First-principles data

[PW91] ZrSnTe4, sheet: vacuum work function = 5.19 eV
[r²SCAN] monoclinic TiSiO4 (titanium orthosilicate) in #12, +3% uniaxial strain parallel to [010]: hole effective mass (harmonic mean over directions) = 1.964 mₑ, E(ε) − E(0) = 8.246 meV per atom, uniaxial stress (tension positive) = 9.167 GPa
[PET-MAD-S 1.6 (machine-learned potential)] trigonal MoSiC2 in #156, P3m1 site ordering, fraction of unlike pairs = 12%: atomic volume = 11.5 A^3/atom
[PBE+D3(BJ)] trigonal Mo3WSe4Te4 in #156: ΔHf = -0.42 eV per atom
[MACE-MPA-0 (machine-learned potential)] tetragonal Ti2NaCAs in #99, -2.4% uniaxial strain parallel to [100]: E(ε) − E(0) = 2.107 meV per atom, uniaxial stress (tension positive) = -1.359 GPa
[LDA] Sn4S5Se3, 2D sheet, uniaxial strain of -0.5% in the sheet plane, transverse to the shortest primitive vector (remark: doubtful): ionisation energy = 6.25 eV
[PBE] orthorhombic MgSeO4 (magnesium selenate) in #63: lattice parameter a = 5.497 Å, unit-cell parameter b = 8.342 Å, c lattice constant = 6.681 Å, density = 3.627 g cm⁻³, average nearest-neighbor distance = 1.725 Å
[PBEsol] monoclinic indium gallium aluminum oxide (InGa2AlO6) in #8, (001)-plane biaxial strain: +0.8%: E(ε) − E(0) = 1.170 meV per atom, mean in-plane stress (negative in compression) = 2.407 GPa
[PBEsol] monoclinic intermetallic Ag2CuSn in #6, -1.6% uniaxial strain parallel to [010]: electronic density of states near the Fermi level (within about 0.4 eV) = 0.262 states/eV per atom
[HSE06@PBE] monoclinic GeSiO4 in #4: calculated band gap Eg = 6.10 eV
[PBEsol] tetragonal lanthanum iron aluminum oxide (La2FeAlO6) in #123: electronic density of states near the Fermi level (within about 0.2 eV) = 0.259 states/eV per atom, spin polarization around the Fermi energy = -58.06 %
[r²SCAN] ScCdInO4 in R3m, at 7.5 GPa: electron effective mass m* = 0.29 mₑ
[r²SCAN] tetragonal barium ruthenium tin oxide (Ba2RuSnO6) in #123: atomic volume = 13.6 A^3/atom
[LDA] Ru2TiAl3 in Pmmm: calculated band gap Eg = 0.00 eV
[LDA] rocksalt cesium fluoride in #225, pressurized to 1 GPa: hole effective mass (harmonic mean over directions) = 1.683 mₑ
[r²SCAN] CsCl-type MnPd (remark: not the ground state): electronic density of states near the Fermi level (within about 0.2 eV) = 0.464 states/eV per atom, average band velocity magnitude at EF = 7.273 10⁵ m/s, spin polarization around the Fermi energy = -35.49 %, elastic stiffness constant C11 = 110.0 GPa, elastic stiffness constant C12 = 155.0 GPa, elastic stiffness constant C44 = 79.73 GPa
[GFN1-xTB (tight binding)] tetragonal Pb4SeSTe2 in #123, applied [001]–[110] shear of +1.5%: E(ε) − E(0) = 0.292 meV per atom, shear stress τ = 0.220 GPa
[vdW-DF-cx] Pb4Sb2S5Te2 in R-3m, -0.8% uniaxial strain along [1-100]: atomic volume = 27.8 A^3/atom
[PBEsol] orthorhombic rubidium silver iodide (RbAg2I3) in #63: density = 5.084 g cm⁻³, average nearest-neighbor distance = 2.965 Å, lattice parameter a = 11.02 Å, unit-cell parameter b = 14.07 Å, c lattice constant = 5.743 Å, mean bond length between the Rb site and its 8 nearest neighbours = 3.798 Å
[HSE06] monoclinic potassium iron telluride (KFeTe2) in #15 (remark: doubtful: the step to a band edge, which was taken from another method's bands, may not hold here): calculated smallest valence-to-conduction band gap at the same k-point = 1.450 eV
[GFN1-xTB (tight binding)] Nb (niobium): bulk modulus K = 100 GPa [experiment: bulk modulus 171 GPa (isothermal, diamond anvil cell XRD)]
[r2SCAN+rVV10] rhombohedral Zn4PbSeTe4 in #160: hole effective mass (harmonic mean over directions) = 0.340 mₑ
[PBEsol] TiTaNbO6 in C2/m: electronic density of states near the Fermi level (within about 0.4 eV) = 0.325 states/eV per atom
[PET-OMAD-S (machine-learned potential)] orthorhombic scandium aluminum nitride (Sc2AlN3) in #71, applied [001]–[100] shear of +4.5% (remark: without LO-TO splitting): top zone-centre optical mode = 655 cm-1
[LDA] cubic intermetallic HfMo2 in #227: electronic density of states near the Fermi level (within about 0.2 eV) = 0.511 states/eV per atom
[PBEsol] tetragonal tungsten molybdenum oxide (W2MoO9) in #123, pressurized to 2 GPa: atomic volume = 13.6 A^3/atom
[MACE-MPA-0 (machine-learned potential)] monoclinic gallium aluminum nitride (Ga4AlN5) in #12: atomic volume = 9.5 A^3/atom
[PBEsol] monoclinic CuNiSe2S2 in #10, applied [010]–[100] shear of +2.25%: average nearest-neighbor distance = 2.282 Å, shortest bond length from Se to its first coordination sphere = 2.369 Å, maximum distance from Se to its first-shell neighbors = 2.424 Å
[PET-OMAD-S (machine-learned potential)] NbTe4 in P4/mcc: atomic volume = 28.7 A^3/atom [experiment: volume 28.88 Å³/atom (diffraction)]
[LDA] rock-salt CaS in Fm-3m: calculated band gap Eg = 2.17 eV [experiment: band gap 4.4 eV (indirect)]
[PBE] anti-CdI2-type Ti2O in P-3m1, +1% biaxial strain in the (0001) plane: electronic density of states near the Fermi level (within about 0.2 eV) = 0.365 states/eV per atom
[PBEsol] hexagonal tantalum molybdenum boride (TaMo2B6) in #191: atomic volume = 8.8 A^3/atom